DFT results

crystal, space group, functional, remark, result, observed
TlSnI3, Cmcm, DFT-HSE06, -, calculated band gap 2.01 eV, -
CuZrHf, "I4mm, no. 107", isotropic Eliashberg theory in r²SCAN, -, superconducting transition temperature from isotropic Eliashberg theory 0.0 K, -
NiLaO2, "P4/mmm, no. 123", DFT-r2SCAN, -, mass per unit volume 7.26 g cm⁻³; energy relative to competing phases 145 meV atom⁻¹; energy of cohesion 6.02 eV per atom; DOS at EF 0.10 per eV per atom, -
AlCr4B4, "Immm, no. 71", "PBEsol, Reuss's bound at 300 K", -, bulk modulus in the Reuss approximation at 300 K calculated with the PBEsol functional 258.4 GPa, -
CdSi(BO3)2, R-3, DFT-r2SCAN, -, ε_inf 3.26; lowest zone-center optical phonon frequency 152 1/cm; maximum phonon frequency ω_max at Γ (with NAC) 1434 1/cm, -
La3CaON3, "I-43m, no. 217", r²SCAN+rVV10, -, calculated band gap 0.87 eV, -
NaNH2, C2/m, r²SCAN+rVV10, -, average volume per atom 9.0 A^3/atom, NaNH2 (Fddd): volume 11.79 Å³/atom (diffraction)
RhBa2SbO6, "Fm-3m, no. 225", DFT-r2SCAN, -, mass per unit volume 7.36 g cm⁻³; energy relative to competing phases 30 meV atom⁻¹; energy of cohesion 4.99 eV per atom; DOS at EF 0.19 per eV per atom, -
K2GeO3 (potassium metagermanate), "Cmc21, no. 36", r²SCAN+rVV10, -, ΔEf -1.95 eV per atom, -
Sn2K2O3, "R-3m, no. 166", DFT-r2SCAN, -, mass per unit volume 3.59 g cm⁻³; energy relative to competing phases 69 meV atom⁻¹; energy of cohesion 3.91 eV per atom, "Sn2K2O3 (rhombohedral, R-3m): density 3.98 g/cm³"
O3-TiNaO2, "R-3m, no. 166", DFT-r2SCAN, the magnetic order is undecided, magnetic moment per atom 0.00 Bohr magnetons per atom, -
Sn3La2BaO10, "P4/mmm, no. 123", DFT-HSE06, -, calculated band gap 3.97 eV, -
P4O9 (tetraphosphorus nonaoxide), "Pm, no. 6", DFT-r2SCAN, -, mass per unit volume 2.79 g cm⁻³; energy relative to competing phases 51 meV atom⁻¹; energy of cohesion 5.01 eV per atom, -
AcNi2Sb2, P4/nmm, DFT-r2SCAN, -, magnetic moment per atom 0.00 Bohr magnetons per atom, -
In2(BF4)F, P-1, G0W0 with the Bethe-Salpeter equation (from r²SCAN), "estimated for the indirect exciton, with the direct one at 4.29 eV", calculated optical band gap (G0W0-BSE) 4.12 eV, -
PdCaSi3, "I4mm, no. 107", DFT-r2SCAN, -, logarithmic moment ω_log of the Eliashberg spectral function at the r2SCAN level 18.7 meV; London magnetic penetration depth of the defect-free crystal from r2SCAN 49 nm; clean-limit coherence length (r2SCAN) 182 nm; superconducting gap variation over the Fermi surface (r2SCAN) 41 %; λep⟨(ħω)²⟩ with the r²SCAN functional 381 meV², -